Calculated properties

BLYP run on BNbO4 (F-43m) finished: volume = 18.9 Å³ per atom [experiment: BNbO4 (I41/amd): volume 8.81 Å³/atom (diffraction)]
DFT (PBEsol) run on Ra3Sr3Se2O4 (P-1) finished: elastic Debye temperature = 184.9 K
DFT (PBEsol) run on Ga6P2AsSb3 (P3m1), uniaxial strain ∥ [0001]: +1.2% finished: volume = 24.8 Å³ per atom
HSE06 hybrid DFT run on BaLiCuSi (R3m) finished: density of states within about 0.2 eV of the Fermi level = 0.264 states/eV per atom, mean Fermi velocity = 5.454 10⁵ m/s
r2SCAN meta-GGA run on Cu3AsS4 (I-42m), uniaxial strain ∥ [100]: +3% finished: volume = 18.3 Å³ per atom [experiment: unstrained Cu3AsS4 (Pmn21): volume 18.37 Å³/atom (diffraction)]
r2SCAN meta-GGA run on RaSrBr4 (R-3m) finished: static permittivity = 8.1
HSE06 hybrid DFT run on LuGe2NbO8 (I-4) (remark: doubtful) finished: hole mass (harmonic mean over directions) = 1.478 m_e
DFT-LDA run on LaPdAl4Ge2 (R-3m) finished: density of states within about 0.2 eV of the Fermi level = 0.251 states/eV per atom
PET-MAD-S 1.6 (machine-learned potential) run on Ba2NF (R-3m) finished: energy of formation = -2.02 eV per atom
HISS run on Ga2Al2P3Sb (Cmm2) finished: bulk modulus = 84 GPa
PBEsol+DMFT run on ZrNb2TaS8 (P3m1) finished: largest lasting moment of a d shell in the paramagnet = 0.283 μB, largest instantaneous moment of a d shell = 1.692 μB, mass enhancement of the quasiparticles = 1.145
SevenNet-0 (machine-learned potential) run on CsLiZrF6 (P312) finished: bulk modulus = 22 GPa
HSE06 hybrid DFT run on MgTiPd2 (Fm-3m), on the lattice of MgHfPd2 finished: lowest optical phonon at the zone centre (negative if imaginary) = 68.68 cm⁻¹
r2SCAN+rVV10 run on SnPbTe2 (P4/mmm) finished: volume = 33.0 Å³ per atom
r2SCAN-L run on ZrSn3S3Se5 (P3m1) finished: calculated band gap = 0.78 eV
mBEEF run on CsKNa2Te2 (P4mm), -1.2% isotropic strain within the (110) plane finished: volume = 37.6 Å³ per atom
r2SCAN+SOC run on CaPtAu2 (P4/mmm) finished: volume = 18.1 Å³ per atom
r2SCAN meta-GGA run on La4Ti3O12 (R-3) finished: static permittivity = 58.5
MACE-MPA-0 (machine-learned potential) run on platinum manganese (MnPt) (Pmma) (remark: not the ground state) finished: lowest optical phonon at the zone centre (negative if imaginary) = 56.47 cm⁻¹
WC run on BaPdGe3 (I4mm) finished: density of states within about 0.2 eV of the Fermi level = 0.380 states/eV per atom
DFT-LDA run on Ga3AlP2As2 (R3m), (11-20)-plane biaxial strain: +3%, cell clamped out of plane finished: energy relative to the unstrained cell = 21.98 meV/atom, mean in-plane stress, positive in tension = 5.239 GPa
OFR2 run on PtCu3Ag2 (P-3m1) finished: volume = 13.9 Å³ per atom
PET-MAD-S 1.6 (machine-learned potential) run on TiPd2 (I4/mmm) finished: lowest optical phonon at the zone centre (negative if imaginary) = 135.7 cm⁻¹
r2SCAN meta-GGA run on MoB4 (P63/mmc) finished: density of states within about 0.2 eV of the Fermi level = 0.125 states/eV per atom
r2SCAN meta-GGA run on LiLa2AuO2Se2 (P-4m2), +0.8% isotropic strain within the (001) plane finished: lowest optical phonon at the zone centre (negative if imaginary) = 17.82 cm⁻¹, mean electronic relative permittivity = 6.846, long-wavelength refractive index (mean over directions) = 2.616
DFT (PBEsol) run on Li2AcGaSe3S (Cm) finished: static permittivity = 13.8
HSE06 hybrid DFT run on MgSn (Pm-3m) finished: density of states within about 0.2 eV of the Fermi level = 0.399 states/eV per atom
r2SCAN meta-GGA run on Hf2TiZr6Ag3 (Cmmm) finished: mean distance from Ti to its 12 nearest neighbours = 3.102 Å
r2SCAN+rVV10 run on MnCuZn6 (P4/mmm) finished: volume = 13.3 Å³ per atom
r2SCAN+D3(BJ) run on Ba2SrTl2AsP3 (Cm) finished: energy of formation = -0.83 eV per atom
r2SCAN meta-GGA run on ferroelectric LiTaO3 (R3c), +1.6% biaxial strain in the (10-10) plane (remark: without LO-TO splitting) finished: top optical phonon = 906 cm⁻¹
PBEsol+D3 run on CuAuC8N6 (Cm) (remark: doubtful) finished: hole mass (harmonic mean over directions) = 2.233 m_e